With r2SCAN+D4, we obtain for NH4PF4 [C2/m] a volume of 12 Å³/atom.

With DFT-r2SCAN, we obtain for MoO3-II a volume of 13 Å³/atom. In experiments on MoO3 (Pnma), the volume is 12.69 Å³/atom (diffraction).

Calculations on CuSbSe2 [P-3m1] with r2SCAN+rVV10 yield a volume of 21 Å³/atom.

Calculations on Mn2CoH7 [Imm2] with DFT-r2SCAN yield a volume of 8 Å³/atom.